Simulation summary

- TaWSe3Te [P3m1], +1% uniaxial strain along [1-100]: rev-vdW-DF2 unit-cell parameter a 3.450 Å, cell parameter along the c axis 13.27 Å, density ρ 8.911 g/cm³, mean NN distance 2.609 Å, shortest Se–X distance (X in the first shell) 2.571 Å, distance from Se to its farthest first-shell neighbor 2.589 Å
- half-Heusler HfNiSi, (001) plane strained biaxially by -2.25%, remaining dimensions unchanged: PBEsol strain energy per atom 21.60 meV per atom, ⟨σ_∥⟩ (tension positive) -10.15 GPa
- orthorhombic Ca3Mn2O7 [Cmcm], under biaxial strain of -2.4% in the (001) plane: PBEsol (remark: doubtful: the gap is so narrow that the bands may be inverted) harmonic mean of the directional hole effective masses 2.257 m0
- MnHgF4 [I4/mcm]: r2SCAN magnetic moment per atom 0.00 Bohr magnetons per atom
- Ga2SeS [P-6m2], -0.8% uniaxial strain along [1-100]: vdW-DF2 calculated min. direct gap 1.008 eV
- trigonal ScInAlN3 [P3m1], +1.5% axial strain in the [11-20] direction: r2SCAN harmonic mean of the directional hole effective masses 0.809 m0, strain energy per atom 2.416 meV per atom, uniaxial tensile stress (negative in compression) 4.727 GPa
- orthorhombic barium cuprate (BaCuO2) [Pmma]: HSE06 magnetic moment per atom 0.25 Bohr magnetons per atom
- Janus SnSSe [P3m1], P3m1 order with 50% unlike pairs: LDA (remark: doubtful: it includes the strain energy of another functional's geometry) energy per atom referenced to the P3m1-ordered phase with 20% unlike pairs 2.273 meV per atom
- Ni2BiVO6 [Cmcm]: r2SCAN largest local magnetic moment (spin contribution) 1.660 μ_B
- Li3NiB3O7 [P-1]: r2SCAN largest local magnetic moment (spin contribution) 1.690 μ_B
- monoclinic zinc selenate (ZnSeO4) [P2/c], cell parameters taken from ZnWO4: PBEsol (remark: doubtful) D(E) averaged from about 0.4 eV below to about 0.4 eV above E_F 0.065 states/eV per atom
- trigonal Ba3Sn2RuO9 [P-3m1]: PBE (remark: doubtful: it includes the strain energy of another functional's geometry) formation energy -1.98 eV/atom
- TaNb3C4 [C2/m]: PET-OMat-S (machine-learned potential) bulk elastic modulus 292 GPa
- ZrPtS4, sheet: LDA calculated energy gap 0.62 eV
- rhombohedral gallium antimonide (GaSb) [R-3m]: r2SCAN+D4 volume per atom 28.7 Å3/atom
- orthorhombic Re3Cr3Pt2 [Amm2]: PBEsol D(E) averaged from about 0.2 eV below to about 0.2 eV above E_F 0.931 states/eV per atom
- monoclinic silicon disulfide (SiS2) [P21/c], under biaxial strain of +1% in the (100) plane: B3LYP calculated energy gap 4.49 eV
- monoclinic Ba2PbSnO6 [C2/m]: MACE-MPA-0 (machine-learned potential) bulk elastic modulus 117 GPa
- LiBSe2 [P3m1], +3% biaxial strain in the (0001) plane, other dimensions held: LDA lowest zone-centre optic mode frequency (negative when imaginary) 21.36 cm-1
- tetragonal GeSnO2 [P4mm]: rev-vdW-DF2 volume per atom 16.0 Å3/atom
- tetragonal SRO [I4/mcm], +2.4% [110] uniaxial strain, lateral dimensions fixed: MACE-MPA-0 (machine-learned potential) strain energy per atom 5.070 meV per atom, uniaxial tensile stress (negative in compression) 5.223 GPa
- monoclinic rubidium dichromate (Rb2Cr2O7) [C2/c], +3% axial strain in the [010] direction: LDA volume per atom 16.4 Å3/atom; vs measured: unstrained Rb2Cr2O7 (C2/c): volume 17.69 Å³/atom (diffraction)
- tetragonal InAgO [P-42m]: PW91 D(E) averaged from about 0.4 eV below to about 0.4 eV above E_F 0.208 states/eV per atom
- CsAg3O2 [P-3m1]: HSE06 calculated min. direct gap 2.650 eV